{"compound": "FeLiO2", "space_group": "P-31m", "method": "r²SCAN+U", "net magnetization [μ_B/atom]": 0.42}
{"compound": "FeGe4Mn", "space_group": "Cm", "method": "DFT (r2SCAN)", "E_f [eV per atom]": 0.23}
{"compound": "CaLaFe2O6", "space_group": "P-1", "method": "DFT (r2SCAN)", "theoretical density [g/cm^3]": 5.60, "decomposition energy ΔE_d (compound minus competing phases) [meV atom⁻¹]": 7, "E_coh per atom [eV per atom]": 5.76, "density of states at the Fermi energy [per eV per atom]": 0.02}
{"compound": "C3LaSr", "space_group": "I2_13", "method": "DFT (r2SCAN)", "calculated VBM–CBM gap [eV]": 0.00}
{"compound": "BrEuO", "space_group": "P4/nmm", "method": "the free ion's multiplets", "free-ion μ_eff of the f ion at room temperature [μB]": 3.1}
{"compound": "Al5HfNi2", "space_group": "I4/mmm", "method": "DFT (r2SCAN)", "theoretical density [g/cm^3]": 6.26, "decomposition energy ΔE_d (compound minus competing phases) [meV atom⁻¹]": 13, "E_coh per atom [eV per atom]": 4.78, "density of states at the Fermi energy [per eV per atom]": 0.28}
{"compound": "hexagonal Cl3CsCu", "space_group": "P6_122", "method": "r²SCAN+rVV10", "cell volume per atom [Å³/atom]": 26.4, "lab value": "volume = 26.94 Å³/atom (diffraction)"}
{"compound": "ClCu3S", "space_group": "Pm-3m", "method": "DFT (r2SCAN)", "net magnetization [μ_B/atom]": 0.00}
{"compound": "CoF4Rb", "space_group": "P4/mbm", "method": "DFT (r2SCAN)", "net magnetization [μ_B/atom]": 0.00}
{"compound": "Cs2Te", "space_group": "Pnma", "method": "DD-r²SCANH with spin-orbit coupling", "calculated VBM–CBM gap [eV]": 3.37, "lab value": "band gap = 3.3 eV"}
{"compound": "AgMgSb", "space_group": "Cmcm", "method": "DFT (r2SCAN)", "net magnetization [μ_B/atom]": 0.00}
{"compound": "BrCl2HO2", "space_group": "P2_1", "method": "r²SCAN+D4", "E_f [eV per atom]": -0.10}
{"compound": "C2O4Rb2", "space_group": "Pbam", "method": "DFT (PBEsol)", "E_f [eV per atom]": -1.60}
{"compound": "F6FeMgRb2", "space_group": "I4/mmm", "method": "DFT (r2SCAN)", "E_f [eV per atom]": -3.11}
{"compound": "RbAu", "space_group": "Pm-3m", "method": "DFT (PBE)", "E_f [eV per atom]": -0.27}
{"compound": "F8Mo2Sn", "space_group": "Cm", "method": "r²SCAN+U", "E_f [eV per atom]": -2.67}
{"compound": "Au2KRbTe2", "space_group": "P-3m1", "method": "hybrid DFT (HSE06)", "calculated VBM–CBM gap [eV]": 0.00}
{"compound": "KBaGdWO6", "space_group": "F-43m", "method": "r²SCAN+rVV10", "cell volume per atom [Å³/atom]": 14.7}
{"compound": "LiOH·2H2O", "space_group": "I4cm", "method": "r²SCAN+rVV10", "E_f [eV per atom]": -1.27}
{"compound": "Li3Se4SnTl", "space_group": "P-43m", "method": "DFT (r2SCAN)", "calculated VBM–CBM gap [eV]": 2.10}
{"compound": "AgP2Se6V", "space_group": "C2", "method": "DFT (PBE)", "E_f [eV per atom]": -0.27}
{"compound": "CrFeBe4", "space_group": "P-3m1", "method": "DFT (r2SCAN)", "shear modulus μ [GPa]": 163, "modulus of elasticity [GPa]": 347}
{"compound": "CoGaMnO4", "space_group": "Imma", "method": "r²SCAN+U+rVV10", "theoretical density [g/cm^3]": 5.57, "decomposition energy ΔE_d (compound minus competing phases) [meV atom⁻¹]": 21}
{"compound": "B14Ca3Si2", "space_group": "I4/mmm", "system": "spin-unpolarized", "method": "DFT (r2SCAN)", "bulk modulus B [GPa]": 141}